Simulation summary

Crystal; Symmetry; Case; Functional; Remark; Result; experimental value
La₂Zn₂GeSn; P-6m2; -; HISS; -; average DOS within approximately ±0.2 eV of the Fermi level 0.501 states/eV per atom; -
La₂FeZnO₆; R-3; under 10 GPa pressure; PBEsol+SOC; -; "average DOS within approximately ±0.2 eV of the Fermi level 0.535 states/eV per atom; maximum local spin moment 1.666 μ_B; max. abs. orbital moment on a single atom 0.059 μ_B"; -
In; I4/mmm; -; MGGAC; -; "average DOS within approximately ±0.2 eV of the Fermi level 0.420 states/eV per atom; mean magnitude of the group velocity on the Fermi surface 16.39 10⁵ m/s; intraband plasma frequency ωp (isotropic average) 10.71 eV; bare in-plane plasma frequency ωp,ab 10.61 eV; c-axis Drude plasma frequency 10.89 eV; direction-averaged ρλ 7.213 10⁻¹⁶ Ω m²"; plasma energy = 10.9 eV (unrestricted Drude plus two-Lorentz fit)
CaZn3Al; I4mm; on the lattice of SrZn3Al; r²SCAN+rVV10; -; average DOS within approximately ±0.2 eV of the Fermi level 0.406 states/eV per atom; -
half-Heusler CuMgBi; F-43m; -; HSE06; -; average DOS within approximately ±0.2 eV of the Fermi level 0.144 states/eV per atom; -
A15 V₃Ir; -; (111) in-plane biaxial strain of +1.2%; PBEsol; -; "average DOS within approximately ±0.2 eV of the Fermi level 0.668 states/eV per atom; energy difference ΔE with respect to the unstrained lattice 4.875 meV atom⁻¹; mean in-plane stress (negative in compression) 4.858 GPa"; -
Sc₂AuIn; P4/mmm; -; BLYP; -; average DOS within approximately ±0.2 eV of the Fermi level 0.862 states/eV per atom; -
Zr₂NbMoC₃; R3m; at the lattice parameters of Ta₂NbMoC₃; HSE06; -; average DOS within approximately ±0.2 eV of the Fermi level 0.327 states/eV per atom; -
Hf₃ZrCN₃; Pm-3m; (110)-plane biaxial strain: +1.6%, cell clamped out of plane; r²SCAN+SOC; -; average DOS within approximately ±0.2 eV of the Fermi level 0.280 states/eV per atom; -
TaRu5Si4; P4/mmm; -1.5% biaxial strain in the (110) plane; PBEsol; -; "average DOS within approximately ±0.2 eV of the Fermi level 0.341 states/eV per atom; mean in-plane stress (negative in compression) -6.612 GPa"; -
Fe₂RuZn₃; P4/mmm; -; HSE06; doubtful: the cell isn't fully relaxed; "average DOS within approximately ±0.2 eV of the Fermi level 0.323 states/eV per atom; spin polarisation of the electronic states near the Fermi level -29.21 %; maximum local spin moment 3.243 μ_B"; -
Ir₄Cu₃; R3; -; PBEsol; -; average DOS within approximately ±0.2 eV of the Fermi level 0.966 states/eV per atom; -